Calculated properties

Within r²SCAN, rhombohedral Lu2SbBi [No. 166] is found to have a K0 of 64 GPa. Within rVV10, HfSnZnN [Cmcm] is found to have an E_form of -0.31 eV per atom. ScCrW4 [Cm] was studied in HSE, where its mean atomic volume equals 15.8 Å³/atom. Within HSE, tetragonal LiCdPS4 [No. 82] is found to have a mean atomic volume of 23.7 Å³/atom. Within GGA-PBEsol, monoclinic NbWGe2Si2 [No. 12] (ε_biax = -0.8% in the (001) plane) is found to have a density of states within about 0.2 eV of the Fermi energy of 0.266 states/eV per atom, a strain energy per atom of 2.437 meV per atom and a mean biaxial stress (tension positive) of -3.218 GPa. trigonal RbIrS2 [No. 164] was studied in GGA-PBEsol, where its directionally averaged hole effective mass (harmonic mean) equals 0.890 m0, its arithmetic mean of the Voigt and Reuss shear moduli equals 41.33 GPa, its Hill Young's modulus EH equals 105.3 GPa, its elastic constant C11 equals 160.3 GPa and its elastic constant C12 equals 57.27 GPa. Within HSE, tetragonal GdBi2O4Cl [No. 123] (ε_biax = -3% in the (001) plane) is found to have a mean atomic volume of 16.3 Å³/atom. In experiments on unstrained GdBi2O4Cl (P4/mmm), the volume is 16.75 Å³/atom (diffraction). monoclinic CaNb2Se6 [No. 12] was studied in r²SCAN, where its mean atomic volume equals 28.2 Å³/atom. tetragonal Rb2IrBr5 [No. 123] was studied in MACE-MPA-0 (machine-learned potential) (remark: without LO-TO splitting), where its highest Γ-point phonon frequency equals 190 1/cm. hexagonal Zr2Si [No. 189] was studied in rMS-RPBEl (remark: doubtful: it includes the strain energy of another functional's geometry), where its ΔE relative to P4/nmm equals -65.78 meV per atom. ZnHfO3 [R3c] was studied in GGA-PBEsol, where its K0 equals 188 GPa. Within HSE, tetragonal Ca5Pb4Al [No. 123] (under 1 GPa pressure) is found to have a calculated band gap Eg of 0.00 eV.